DFT results

TiSn3SAsSe6 in Cm, far pair by HISS → density of electronic states g(E) within roughly 0.4 eV on either side of the Fermi level 0.178 states/eV per atom
Fe2O3(0001) surface in R-3c, film thickness 6.6 Å by PBEsol → electron work function 4.1 eV [lab value: work function 5.4 eV (α, single crystal, (0001) face, polished and annealed)]
Ti in P6/mmm, substitutional Sn atom (14-fold site), sublattice concentration 1/36 by HSE06 (remark: doubtful: the average over energy may be far from the value at the Fermi level itself, and can even change the other way) → density of electronic states g(E) within roughly 0.4 eV on either side of the Fermi level 0.625 states/eV per atom
TaFe4Zn in F-43m by OFR2 → density of electronic states g(E) within roughly 0.4 eV on either side of the Fermi level 0.657 states/eV per atom, electron spin polarization in an energy window around EF 3.59 %, largest on-site spin moment 1.814 Bohr magnetons
Ti2TaGe(1 1 0) surface in P4/mmm, film thickness 7.0 Å by HSE06 → density of electronic states g(E) within roughly 0.2 eV on either side of the Fermi level 0.634 states/eV per atom
SrPt2CuSi2(10-10) surface in P-3m1, film thickness 10.8 Å by HSEsol (remark: doubtful) → density of electronic states g(E) within roughly 0.2 eV on either side of the Fermi level 0.280 states/eV per atom
ordered Ga0.4Al0.6As0.6Sb0.4 in Imm2 by PBEsol → direction-averaged hole mass mh (harmonic mean) 0.140 m_e, G_VRH 35.10 GPa, VRH-averaged elastic modulus E 88.69 GPa, Poisson's ratio from the Hill-averaged bulk and shear moduli 0.263, empirically estimated Vickers hardness 5.301 GPa
CaZrSi2O7 in C2, B substituting for Si, 1 in 6 by HSE06 → theoretical largest Eg near the Fermi energy 3.947 eV, theoretical electronic gap between occupied and empty levels 2.248 eV, M_tot per cell 1 Bohr magnetons, largest on-site spin moment 0.682 Bohr magnetons
La2NiTiO6 in R-3, (11-20) surface, 11.1 Å film by PBEsol+DMFT (remark: not the ground state) → largest long-lived d-shell local moment in the paramagnetic state 1.850 Bohr magnetons, largest unscreened (instantaneous) d-shell local moment 1.898 Bohr magnetons
alpha-PbO2 in Pbcn by HSE12s → theoretical lowest direct bandgap 0.353 eV
MnCo3Ni4Al8 in I4/mmm by PBEsol → density of electronic states g(E) within roughly 0.4 eV on either side of the Fermi level 0.528 states/eV per atom, electron spin polarization in an energy window around EF 3.56 %, largest on-site spin moment 0.301 Bohr magnetons, ΔE_mix vs. P4/mmm MnNiAl2 and P4/mmm CoNiAl2 1.596 meV atom⁻¹, G_VRH 99.28 GPa, VRH-averaged elastic modulus E 251.7 GPa
K2TiSnO6 in P4mm, As incorporated on the Sn sublattice, sublattice concentration 1/4 by r2SCAN (remark: doubtful) → density of electronic states g(E) within roughly 0.4 eV on either side of the Fermi level 0.306 states/eV per atom, electron spin polarization in an energy window around EF -78.88 %, M_tot per cell 7 Bohr magnetons, largest on-site spin moment 0.515 Bohr magnetons
B2 TaRu in Pm-3m by r2SCAN → volume per atom 16 A^3/atom [lab value: volume 16.19 Å³/atom (diffraction)]
ordered SrHf0.5Ti0.5O3 in I4/m by SevenNet-0 (machine-learned potential) → volume per atom 13 A^3/atom
Hf3NbRh12 in Im-3m by r2SCAN → volume per atom 15 A^3/atom
ordered Cd0.875Hg0.125Se0.875Te0.125 in Cm, neutral Se vacancy (site 7 of 7), 32-atom supercell, referenced to the pure elements by HSE06 (remark: doubtful: it includes the strain energy of another functional's geometry) → ΔEf 3.1 eV